Computed values

Measurements on PbTiO3 (P4mm) at ambient pressure find a volume of 12.63 Å³/atom (diffraction). Calculations on cubic lead titanium oxide (Pm-3m) (pressure: 4 GPa) with PET-OMat-S (machine-learned potential) yield a volume per atom of 12.2 Å^3/atom.

With DFT-LDA, we obtain for Mg₂Cd₄Se₃Te₃ (P3m1) a calculated min. direct gap of 0.578 eV.

With AM05, we obtain for Ni3Si (Pm-3m) (+1% biaxial strain in the (001) plane) a volume per atom of 10.5 Å^3/atom.

With SevenNet-0 (machine-learned potential), we obtain for PbSrHfSnO₆ (P4/mmm) a formation energy from the elements of -2.41 eV atom⁻¹.

With HSE06@PBE, we obtain for Tl₆NbAsSe₈ (P-43m) (-2% equibiaxial strain in (001)) a calculated energy band gap of 1.27 eV.

With DFT (PBEsol), we obtain for Al₃As₂Sb (Imm2) (shear strain of +3.38% between the [100] and [001] directions) a calculated min. direct gap of 1.057 eV.

With r2SCAN meta-GGA, we obtain for a sheet of GeSb2Te4 (remark: doubtful: it includes the strain energy of another functional's geometry) a formation energy from the elements of -0.07 eV atom⁻¹.

With MACE-MPA-0+D3(BJ) (machine-learned potential), we obtain for AgAuRe₂O₈ (I-4) (remark: doubtful: it relaxed to a cell whose proportions differ from the given one's by over 8%) a formation energy from the elements of -1.29 eV atom⁻¹.

Experimentally, Ta2O5 (Pmmm) has a volume of 12.73 Å³/atom (diffraction). Calculations on tantalum(V) oxide (Pmm2) with MACE-MPA-0 (machine-learned potential) (remark: doubtful) yield a volume per atom of 12.8 Å^3/atom.

With r2SCAN meta-GGA, we obtain for Th₂P₂SeS (P2₁/m) (pressure: 2 GPa) a cell parameter a of 8.069 Å, a b lattice parameter of 4.005 Å, a length of lattice vector c of 8.228 Å, a density of 7.957 g/cc, a mean nearest-neighbour (NN) spacing of 2.845 Å and a shortest P nearest-neighbour distance of 2.616 Å.

With rVV10, we obtain for AlBCSe (P3m1) a formation energy from the elements of 0.28 eV atom⁻¹.

With HSE06@PBE, we obtain for a sheet of HfZrO3Te (-1% uniaxial strain along a shortest lattice vector) (remark: doubtful) a CBM depth below vacuum of 3.66 eV.

With DFT (PBEsol), we obtain for indium(II) telluride (Pnnm) a frequency of the lowest Γ-point optical mode (negative values denote imaginary frequencies) of 30.76 cm-1.

With HSE06@PBE, we obtain for SnSb2O6 (R3) (+1.5% uniaxial strain along [11-20]) a calculated energy band gap of 2.26 eV.

Experiment gives ZrN (Fm-3m) a bulk modulus of 248 GPa. Calculations on rocksalt zirconium mononitride (Fm-3m) with LAK yield a compression modulus of 251 GPa.

With PET-OMat-S (machine-learned potential), we obtain for TaAg (Cmmm) (on the lattice of WAg) a frequency of the lowest Γ-point optical mode (negative values denote imaginary frequencies) of -44.18 cm-1.